Computed values

We ran r2SCAN+rVV10 on KSnClF2 [P21/m] and found that its highest vibration at Γ, without the longitudinal shift is 502 cm⁻¹, its strongest Raman line between 120 and 400 cm⁻¹ is 150 cm⁻¹, its scattering efficiency of the strongest Raman line between 120 and 400 cm⁻¹ is 127.3 10⁻⁹ per cm and steradian, its scattering efficiency of all the Raman lines between 120 and 400 cm⁻¹, longitudinal ones aside is 192.0 10⁻⁹ per cm and steradian and its share of the strongest Raman line between 120 and 400 cm⁻¹ in the spectrum's area is 5 %.
We ran DFT (r2SCAN) on ZrTi2H3 [R-3m] and found that its highest vibration at Γ, without the longitudinal shift is 1459 cm⁻¹, its lowest optical vibration is 135 cm⁻¹ and its frequency of H in step with its own copies is 1252 cm⁻¹.
When ordered CsMg0.5Cd0.5Cl3 [P-3m1] is calculated with r2SCAN+rVV10, the highest vibration at Γ, without the longitudinal shift is 319 cm⁻¹, the strongest Raman line between 120 and 400 cm⁻¹ is 257 cm⁻¹, the scattering efficiency of the strongest Raman line between 120 and 400 cm⁻¹ is 92.0 10⁻⁹ per cm and steradian, the scattering efficiency of all the Raman lines between 120 and 400 cm⁻¹, longitudinal ones aside is 128.3 10⁻⁹ per cm and steradian and the share of the strongest Raman line between 120 and 400 cm⁻¹ in the spectrum's area is 57 %.
When Tl2ThCl6 [P-3m1] is calculated with r2SCAN+rVV10, the highest vibration at Γ, without the longitudinal shift is 316 cm⁻¹.
We ran DFT (r2SCAN) on Rb2LiAlF6 [Fm-3m] and found that its highest vibration at Γ, without the longitudinal shift is 544 cm⁻¹, its frequency of the strongest infrared line is 544 cm⁻¹, its share of the strongest infrared line in the strength of all is 38 %, its strength of the strongest infrared line is 992 km/mol per formula unit and its strength per volume of all the infrared lines is 20.01 km/mol per Å³.
When YRu3B2 [P6/mmm] is calculated with DFT (r2SCAN), the highest vibration at Γ, without the longitudinal shift is 603 cm⁻¹, the lowest optical vibration is 32 cm⁻¹ and the frequency of Y in step with its own copies is 115 cm⁻¹.
When Ta2WH2 [I4/mmm] is calculated with DFT (r2SCAN), the highest vibration at Γ, without the longitudinal shift is 1272 cm⁻¹, the lowest optical vibration is 124 cm⁻¹ and the frequency of H with the other atoms held is 1194 cm⁻¹.
We ran DFT (r2SCAN) on ilmenite LiNbO3 and found that its highest vibration at Γ, without the longitudinal shift is 789 cm⁻¹, its strongest Raman line between 120 and 400 cm⁻¹ is 270 cm⁻¹, its scattering efficiency of the strongest Raman line between 120 and 400 cm⁻¹ is 133.6 10⁻⁹ per cm and steradian, its scattering efficiency of all the Raman lines between 120 and 400 cm⁻¹, longitudinal ones aside is 390.0 10⁻⁹ per cm and steradian and its share of the strongest Raman line between 120 and 400 cm⁻¹ in the spectrum's area is 11 %. In experiments on it, the highest zone-centre phonon is 738 cm⁻¹ (powder, Raman scattering).
When ordered Mg0.5Zn0.5S [I-42d] is calculated with DFT (r2SCAN), the highest vibration at Γ, without the longitudinal shift is 356 cm⁻¹, the strongest Raman line between 120 and 400 cm⁻¹ is 146 cm⁻¹, the scattering efficiency of the strongest Raman line between 120 and 400 cm⁻¹ is 18.6 10⁻⁹ per cm and steradian, the scattering efficiency of all the Raman lines between 120 and 400 cm⁻¹, longitudinal ones aside is 44.5 10⁻⁹ per cm and steradian and the share of the strongest Raman line between 120 and 400 cm⁻¹ in the spectrum's area is 40 %.
We ran DFT (r2SCAN) on Li2CaP2 [I4/mmm] and found that its highest vibration at Γ, without the longitudinal shift is 444 cm⁻¹, its lowest optical vibration is 123 cm⁻¹ and its root-mean-square frequency of the vibrations is 293 cm⁻¹.
When Tl2GeF6 [P-3m1] is calculated with r2SCAN+rVV10, the highest vibration at Γ, without the longitudinal shift is 601 cm⁻¹, the strongest Raman line between 120 and 400 cm⁻¹ is 302 cm⁻¹, the scattering efficiency of the strongest Raman line between 120 and 400 cm⁻¹ is 16.8 10⁻⁹ per cm and steradian, the scattering efficiency of all the Raman lines between 120 and 400 cm⁻¹, longitudinal ones aside is 17.6 10⁻⁹ per cm and steradian and the share of the strongest Raman line between 120 and 400 cm⁻¹ in the spectrum's area is 15 %.
When V3RhH [P42/mmc] is calculated with r2SCAN+rVV10, the highest vibration at Γ, without the longitudinal shift is 1702 cm⁻¹, the lowest optical vibration is 128 cm⁻¹ and the frequency of H in step with its own copies is 1409 cm⁻¹.
When LiBaH3 [Pm-3m] is calculated with DFT (r2SCAN), the highest vibration at Γ, without the longitudinal shift is 930 cm⁻¹, the lowest optical vibration is 281 cm⁻¹ and the frequency of H in step with its own copies is 733 cm⁻¹.
We ran DFT (r2SCAN) on CsCa(N3)Cl2 [Pnma] and found that its highest vibration at Γ, without the longitudinal shift is 2202 cm⁻¹, its strongest Raman line between 120 and 400 cm⁻¹ is 252 cm⁻¹, its scattering efficiency of the strongest Raman line between 120 and 400 cm⁻¹ is 72.9 10⁻⁹ per cm and steradian, its scattering efficiency of all the Raman lines between 120 and 400 cm⁻¹, longitudinal ones aside is 149.9 10⁻⁹ per cm and steradian and its share of the strongest Raman line between 120 and 400 cm⁻¹ in the spectrum's area is 20 %.
When YPd2Al3 [P6/mmm] is calculated with DFT (r2SCAN), the highest vibration at Γ, without the longitudinal shift is 457 cm⁻¹, the lowest optical vibration is 130 cm⁻¹ and the frequency of Y in step with its own copies is 135 cm⁻¹.
We ran DFT (r2SCAN) on CuInZrO4 [R3m] and found that its highest vibration at Γ, without the longitudinal shift is 915 cm⁻¹.